Calculated properties

With PET-OMat-S (machine-learned potential), we obtain for Al2PSb (R3m) (at 2 GPa) a volume per atom of 24.5 Å3/atom.
With PET-OMAD-S+D3(BJ) (machine-learned potential), we obtain for HfSnGe₄Si₂O₁₆ (C2/m, #12) a volume per atom of 9.6 Å3/atom.
Calculations on AuHg₃ (P6₃/mmc, #194) with PBE+D3(BJ) yield a volume per atom of 21.6 Å3/atom.
Calculations on Ge₇Si₅ (P3m1, #156) (+1.5% biaxial strain in the (10-10) plane) with GFN1-xTB (tight binding) yield a volume per atom of 23.8 Å3/atom.
With CHGNet 0.3.0 (machine-learned potential), we obtain for CrSb₂ (Pnn2, #34) (-3.6% uniaxial strain along [010]) a volume per atom of 22.5 Å3/atom. In the lab, unstrained CrSb2 (Pnnm) shows a volume of 22.59 Å³/atom (diffraction).
With MACE-MPA-0 (machine-learned potential), we obtain for ordered W₀.₇₅Mo₀.₂₅Si₂ (C2/m, #12) (-0.75% uniaxial strain along [010]) a volume per atom of 13.5 Å3/atom.
With PBE, we obtain for ZrNbF₆ (Fm-3m, #225) a volume per atom of 18.2 Å3/atom.
With r2SCAN, we obtain for In₂Al₄As₄BiP (P3m1, #156) (at 6 GPa) a volume per atom of 23.5 Å3/atom.
With rev-vdW-DF2, we obtain for VPt₂S₃Se₃ (P3m1, #156) a volume per atom of 19.5 Å3/atom.
With SevenNet-l3i5+D3(BJ) (machine-learned potential), we obtain for RbLiIBr (R3m) a volume per atom of 32.3 Å3/atom.
Calculations on ordered Ga₀.₈Al₀.₂As (I-4, #82) with GFN1-xTB (tight binding) yield a volume per atom of 23.6 Å3/atom.
Calculations on MgScSe₂I (I-4m2, #119) with PET-MAD-S 1.6+D3(BJ) (machine-learned potential) yield a volume per atom of 29.0 Å3/atom.
With r2SCAN, we obtain for Ni2AuSn (P4/mmm) a volume per atom of 14.4 Å3/atom.
With r2SCAN, we obtain for La₂Pd₂ZnSn (Pc, #7) (-2.4% biaxial strain in the (100) plane) a volume per atom of 23.5 Å3/atom.
Calculations on BaAl₂HfO₆ (P4/mmm, #123) with PBE yield a volume per atom of 10.8 Å3/atom.
Calculations on Mn₃HgSeSTe₂ (P3m1, #156) with PBEsol yield a volume per atom of 27.2 Å3/atom.
Calculations on CsKSnN₂ (P-4m2, #115) with PBEsol yield a volume per atom of 25.5 Å3/atom.
With PBE, we obtain for ordered GeS₀.₅Se₁.₅ (C2, #5) (+0.8% uniaxial strain along [001]) a volume per atom of 28.8 Å3/atom.
Calculations on HfNb₅N₆ (C2/m, #12) (-0.75% uniaxial strain along [100]) with SevenNet-0 (machine-learned potential) yield a volume per atom of 11.1 Å3/atom.
Calculations on YPtSb (F-43m, #216) with PW91 yield a volume per atom of 24.1 Å3/atom. In the lab, it shows a volume of 23.05 Å³/atom (diffraction).
Calculations on ordered FeSn₀.₅Si₀.₅ (P-6m2, #187) (at 3 GPa) with PBEsol yield a volume per atom of 14.4 Å3/atom.
With PBE, we obtain for ordered Sn₀.₅Ge₀.₅Se₀.₅Te₀.₅ (R3m, #160) a volume per atom of 28.2 Å3/atom.
Calculations on ordered K₀.₅Li₀.₅Ta₀.₅Nb₀.₅O₃ (R3, #146) with SevenNet-0 (machine-learned potential) yield a volume per atom of 12.9 Å3/atom.
With LDA, we obtain for NaLaAsI (P4/mmm, #123) a volume per atom of 29.3 Å3/atom.